formula & symmetry & system & method & remark & result & experiment \\
\hline
yttrium aluminum oxide YAlO$_{3}$ & R$\bar{3}$c, #167 & - & DFT-PBE & - & calculated minimum vertical band gap 5.084 eV & - \\
Na2ZnSiO4 & Pc & -1.2% biaxial strain in the (001) plane & DFT-r2SCAN & - & calculated minimum vertical band gap 4.169 eV & - \\
TiSSe & - & 2D sheet, in the unit cell of ZrSSe & DFT-r2SCAN & - & calculated minimum vertical band gap 0.508 eV & - \\
Se & P3$_{1}$21, #152 & (0001) in-plane biaxial strain of -2.25%, no out-of-plane cell relaxation & PBE+D3(BJ) & - & calculated minimum vertical band gap 0.397 eV & unstrained Se (P3221): smallest direct gap 1.95 eV (at an unstated temperature) \\
yttrium scandium oxide YScO$_{3}$ & P6$_{3}$/mmc, #194 & uniaxial [1$\bar{1}$00] strain of +0.8% & DFT-HSE06 & - & calculated minimum vertical band gap 4.892 eV & - \\
NaMnBi & P4/nmm & +1.5% biaxial strain in the (110) plane & PBE0 & - & calculated minimum vertical band gap 1.683 eV; highest spin magnetic moment among all atomic sites 4.348 μ_B & unstrained NaMnBi (P4/nmm): ordered moment 4.5 μB (for Mn, give or take 0.1, at 16 K, by neutron diffraction) \\
wurtzite AlN & P63mc & +1.6% uniaxial strain along [11-20] & GW (G₀W₀@LDA) & - & calculated minimum vertical band gap 5.716 eV & unstrained AlN (2H, P63mc): band gap 6.2 eV (300 K) \\
GeBiSb$_{3}$Te$_{7}$ & P3m1, #156 & +3% biaxial strain parallel to (0001) & GW (G₀W₀@PBEsol) & doubtful: the step to a band edge, which was taken from another method's bands, may not hold here & calculated minimum vertical band gap 0.205 eV & - \\
α-cristobalite SiO2 & P41212 & +2.4% biaxial strain in the (001) plane, other dimensions held & PBEsol+D3(BJ) & - & calculated minimum vertical band gap 5.426 eV & unstrained SiO2 (P42/mnm): optical gap 8.75 eV (single crystal, 290 K, optical absorption threshold) \\
yttrium lutetium scandium oxide YLuSc$_{2}$O$_{6}$ & P$\bar{6}$m2, #187 & - & r2SCAN0 & - & calculated minimum vertical band gap 5.947 eV & - \\
MgZn$_{5}$STe$_{5}$ & P3m1, #156 & in the unit cell of CdZn$_{5}$STe$_{5}$ & DFT-PBEsol & - & calculated minimum vertical band gap 0.584 eV & - \\
Zr2Co2BiSb & R3m & - & GW (G₀W₀@PBEsol) & - & calculated minimum vertical band gap 1.248 eV & - \\